At the r2SCAN-L level, BaCuZn3 (I4mm, #107) (using the BaPtZn3 cell parameters) shows a density of states within about 0.2 eV of the Fermi energy of 0.651 states/eV per atom.

According to PBEsol+SOC, NaMnSb (P4/nmm) (-1.5% uniaxial strain along [100]) has a maximum spin magnetic moment on a single atom of 4.007 Bohr magnetons and a maximum absolute site-resolved orbital moment m_orb of 0.039 Bohr magnetons. Measurements on unstrained NaMnSb (P4/nmm) find an ordered moment of 4.08 μB (for Mn, at 24 K, by neutron diffraction).

According to PBEsol, SrBi2HfO6 (R3, #146) has a lowest zone-centre optic mode frequency (negative when imaginary) of 75.02 1/cm, a one-third of the trace of the high-frequency dielectric tensor of 5.643, a directionally averaged long-wavelength refractive index of 2.376 and a ne − no of -0.077.

According to mBEEF, TiNb (Pm-3m, #221) has an atomic volume of 17.0 Å^3/atom.

At the SCAN+rVV10 level, BeMg3Te4 (Cm, #8) (-1% [010] uniaxial strain) shows an atomic volume of 30.2 Å^3/atom.

At the r2SCAN+D3(BJ) level, RaSrPd2O6 (P3m1, #156) shows a lowest zone-centre optic mode frequency (negative when imaginary) of 22.77 1/cm, a one-third of the trace of the high-frequency dielectric tensor of 5.268, a directionally averaged long-wavelength refractive index of 2.295 and a ne − no of 0.684.

At the PET-OMat-S (machine-learned potential) level, InGa2P3 (I-4m2, #119) (biaxial ε∥ = +2.4%, (001) plane) (remark: without LO-TO splitting) shows a highest phonon wavenumber at q = 0 (without LO–TO splitting) of 333 1/cm.

At the PET-OMat-S (machine-learned potential) level, AlP (P42/mnm, #136) shows an atomic volume of 21.9 Å^3/atom.